1. rutile lead dioxide, under biaxial strain of -2.4% in the (100) plane: LDA lowest ω_opt(Γ) (< 0 if imaginary) 86.79 cm⁻¹
2. Pt₂AgAu₅ (space group I4/mmm): PET-OMAD-S (machine-learned potential) polycrystalline shear wave velocity 1.314 km/s, Debye characteristic temperature from elastic data 175.0 K
3. BaSrSn₂Te₄ (space group P2/m): r²SCAN average distance from the Te site to its 6 nearest neighbors 3.332 Å
4. Cd2Sn2P3Sb (space group C2), +4.5% biaxial strain in the (010) plane, other dimensions held: PET-OMat-S (machine-learned potential) lowest ω_opt(Γ) (< 0 if imaginary) 49.90 cm⁻¹
5. cooperite (platinum(II) sulfide), external pressure of 6 GPa: PBEsol lowest ω_opt(Γ) (< 0 if imaginary) 108.3 cm⁻¹
6. Rb2SeCl4IBr (space group I4mm), +2.4% biaxial strain in the (110) plane, other dimensions held: r²SCAN strain energy per atom 3.142 meV/atom, half-trace of the in-plane stress tensor (compression negative) 0.606 GPa
7. In₄NAs₂Sb (space group I4̄): r²SCAN volume 26.0 Å³/atom
8. Al2B5N6P (space group R3m), +1.5% biaxial strain in the (0001) plane: PET-OMat-S (machine-learned potential) (remark: without LO-TO splitting) top zone-centre optical mode 1166 cm⁻¹
9. Sc₂Te₃ (scandium(III) telluride) (space group C2/c), external pressure of 6 GPa: PBEsol volume 25.6 Å³/atom; vs experiment: Sc2Te3 (Fddd) at ambient pressure: volume = 29.41 Å³/atom (298 K, diffraction)
10. Cs2PbClI2Br3 (space group Fmm2): HSE06 conduction-band effective mass 0.32 mₑ
11. Mg₂SnS₃O (space group Cm): HSE06 (remark: without LO-TO splitting) top zone-centre optical mode 573 cm⁻¹
12. GaB₂P₃ (space group P3m1): r²SCAN (remark: without LO-TO splitting) top zone-centre optical mode 767 cm⁻¹
13. wolframite-type scandium niobate: r²SCAN VRH shear modulus G 69.20 GPa, Hill-averaged Young's modulus 183.9 GPa, Hill-averaged Poisson ratio 0.329, polycrystalline longitudinal sound velocity 7.539 km/s, polycrystalline shear wave velocity 3.804 km/s
14. YWN₃ (space group Cmcm): r²SCAN unit-cell edge length a 3.435 Å, unit-cell parameter b 13.16 Å, c lattice constant 6.029 Å, mass density 7.670 g/cm3, ⟨d_NN⟩ 1.954 Å, mean nearest-neighbour (NN) distance of yttrium for a coordination number of 7 2.424 Å
15. Ni2Ga2Pb (space group P-3m1): LDA ΔE_f -0.13 eV per atom
16. Nb₁₁Os (space group Immm): r2SCAN+rVV10 volume 17.4 Å³/atom
17. Ni2SiO4 (space group Fd-3m), +1.6% biaxial strain in the (110) plane, other dimensions held: r2SCAN+rVV10 maximum site-projected spin moment 1.688 μB, strain energy per atom 7.594 meV/atom, half-trace of the in-plane stress tensor (compression negative) 7.954 GPa; vs experiment: unstrained Ni2SiO4 (Pnma): ordered moment = 2.03 μB (for Ni, 2 K, neutron powder diffraction)
18. alpha-germanium telluride, external pressure of 2 GPa: BLYP calculated energy gap 0.53 eV; vs experiment: GeTe (R3m) at ambient pressure: optical gap = 0.5 eV
19. MgZn₅Se₆ (space group Cm): r²SCAN conduction-band effective mass 0.14 mₑ
20. Zr₅Nb (space group C2/m): HSE06 ΔE_f 0.13 eV per atom
21. BaSi₆N₈O (space group Imm2), external pressure of 9 GPa: HSE06+BSE binding energy E_b of the lowest-energy direct exciton 0.624 eV, 589 nm refractive index with excitonic contributions included 2.101
22. SnSi₅ (space group I4̄m2), +3% [001] uniaxial strain: r²SCAN strain energy per atom 7.212 meV/atom, applied uniaxial stress (σ > 0 for tension) 3.540 GPa
23. ordered PbS₀.₂₅Te₀.₇₅ (space group R3m): r²SCAN volume 42.7 Å³/atom
24. YRh₂Sn (space group I4/mmm): HSE06 lowest ω_opt(Γ) (< 0 if imaginary) 122.4 cm⁻¹
25. CsPbCO₃F (space group P6̄m2): r²SCAN lowest ω_opt(Γ) (< 0 if imaginary) -97.45 cm⁻¹, average high-frequency dielectric constant 3.157, directionally averaged long-wavelength refractive index 1.777, linear birefringence (e-ray index minus o-ray index) -0.139
26. Na2SnF6 (space group P-31m): HSE06 calculated smallest direct gap 7.795 eV
27. InAg2Bi (space group Pmmn): BEEF-vdW (remark: doubtful: it relaxed to a cell whose proportions differ from the given one's by over 8%) volume 25.2 Å³/atom
28. ZnSe (zinc selenide) (space group R3m), under biaxial strain of -1% in the (0001) plane: LC-ωPBE calculated smallest direct gap 7.254 eV, strain energy per atom 2.145 meV/atom, half-trace of the in-plane stress tensor (compression negative) -1.572 GPa; vs experiment: unstrained ZnSe (zincblende, F-43m): band gap = 2.7 eV (298 K)
29. SnCuGe (space group F-43m): AM05 bulk modulus 89 GPa
30. Fr2K3I2Br3 (space group C2/m): DD-PBE0 calculated smallest direct gap 6.346 eV
31. LaSc₃S₄ (space group Pm3̄m): PBEsol ΔE_f -1.92 eV per atom
32. K₂ZnPbO₄ (space group P2/m), cell parameters taken from K₂CdPbO₄: r²SCAN lowest ω_opt(Γ) (< 0 if imaginary) 38.15 cm⁻¹